Computed values

tungsten diphosphide (C2/m), Nb at the W position (NbW), 1-in-12 replacement; PBEsol+DMFT; largest long-lived d-shell local moment in the paramagnetic state 0.096 μB; maximum short-time (τ = 0) d-shell moment 1.699 μB
Cu5Al4 (I4/mmm), (110) surface, 22.2 Å film; HISS; calculated band gap 0.00 eV
ScTe2 (C2/m), Ti at the Sc position (TiSc), 1-in-10 replacement; PBEsol; substitution energy 1.11 eV
Al2AsIn3P4 (010) (Imm2), t_film = 6.1 Å; r2SCAN (remark: doubtful: it includes the strain energy of another functional's geometry); surface formation energy 0.86 J m-2
AgBr6Cs2Cu (100) (I4/mmm), t_film = 3.7 Å; HISS+SOC; calculated minimum direct band gap 1.511 eV
LaZr8 (001) (I4/mmm), t_film = 6.8 Å; r2SCAN+SOC; surface formation energy 1.37 J m-2
Cr2H4K2MgO10 (P-1), Ta at the Cr position (TaCr), 1-in-6 replacement; r2SCAN; net spin magnetization integrated over the cell 1 μB; largest atomic spin magnetic moment 0.761 μB
wolframite-type gallium tantalate, Rh at the Ga position (RhGa), 1-in-4 replacement; AK13; calculated largest Eg near the Fermi energy 2.012 eV; calculated HOMO-LUMO energy gap ΔEHL 2.012 eV; vs lab value: undoped GaTaO4 (P2/c): band gap = 4.61 eV (powder, diffuse reflectance)
BaSrPt (F-43m), (110) surface, 5.3 Å film; HLE17; workfunction 2.54 eV
Sb3SnTe6 (Cm), two-dimensional crystal, 2-layer slab; SOGGA; workfunction 4.76 eV
Ba2LiNaNb4O12 (I4/mmm); PBEsol+DMFT; calculated band gap 0.00 eV
CuMg3Si2Y3 (P-62m); PET-OMAD-S (machine-learned potential); incompressibility 67 GPa
zinc telluride; optB88-vdW; volume per atom 30.0 Å³/atom; vs lab value: volume = 28.22 Å³/atom (diffraction)
LaN2Rh2Sr (P-4m2); LDA; density of states within about 0.4 eV of the Fermi energy 0.396 states/eV per atom
ordered WGe0.5Si1.5 (P2_1/m); PBEsol; ΔHf -0.33 eV atom⁻¹
Ag8In (001) (I4/mmm), t_film = 6.2 Å; PET-OMat-S (machine-learned potential); surface formation energy 0.79 J m-2